formula & space group & case & functional & result & experiment \\
\hline
Ag3Cu2NiSn2 & Pm & +1.5% biaxial strain in the (001) plane & PBE & electronic DOS in a window of about ±0.2 eV centered on the Fermi energy 0.355 states/eV per atom & - \\
Cu$_7$AuO$_4$ & P2/m & - & r2SCAN & mean atomic volume 13.4 Å³ per atom & - \\
SnTi$_2$PbO$_6$ & P4mm & +1.5% biaxial strain in the (110) plane & r2SCAN & hole effective mass (harmonic mean over directions) 0.542 m0; strain energy 1.888 meV/atom; mean in-plane normal stress in the tension-positive convention 1.770 GPa & - \\
Ir (iridium) & - & - & PBEsol & electronic DOS in a window of about ±0.2 eV centered on the Fermi energy 0.890 states/eV per atom; average Fermi velocity 8.085 10⁵ m/s; modulus of rigidity (Hill average) 244.0 GPa; Young's modulus (Voigt–Reuss–Hill average) 605.0 GPa; elastic stiffness coefficient c$_{11}$ 644.3 GPa; elastic stiffness coefficient c$_{12}$ 258.9 GPa & shear modulus = 210 GPa (fcc), Young's modulus = 528 GPa (fcc), C11 = 580 GPa (single crystal, 300 K), C12 = 242 GPa (single crystal, 300 K) \\
tetragonal PTO & - & -2.4% biaxial strain in the (110) plane & r2SCAN & computed E$_g$ (direct) 2.966 eV & - \\
ZrPbCu$_2$Se$_4$ & Pm & - & r2SCAN & computed VBM–CBM gap 0.31 eV & - \\
CoFeB & Fmmm & +1.6% biaxial strain in the (100) plane & MACE-MPA-0 (machine-learned potential) & mean atomic volume 9.0 Å³ per atom & - \\
alpha-Si3N4 & P31c & - & LDA & computed VBM–CBM gap 4.50 eV & optical gap = 5.6 eV (powder, diffuse reflectance edge) \\
η-Sn$_4$Au & Ccce & - & PBEsol & crystal density 8.961 g/cc; average distance from each atom to its closest neighbor 2.861 Å; length of lattice vector a 6.489 Å; length of lattice vector b 11.77 Å; c 6.521 Å; avg. NN distance at the Au site (8 neighbors) 2.874 Å & a = 6.547, b = 11.757, c = 6.496 Å (X-ray diffraction, on the paper's own axes); Sn4Au (η, PtSn4 type, Aea2): density = 9.2 g/cm³ \\
orthorhombic germanium monotelluride & - & +1% biaxial strain in the (001) plane & rev-vdW-DF2 & strain energy 1.387 meV/atom; mean in-plane normal stress in the tension-positive convention 0.833 GPa & - \\
AsP & - & sheet, +1.5% biaxial strain in its plane & HSE06@PBE & ionization potential (IP) 4.99 eV & - \\
GaB$_3$N$_2$As$_2$ & Cm & - & PBE+D3(BJ) & mean atomic volume 12.9 Å³ per atom & - \\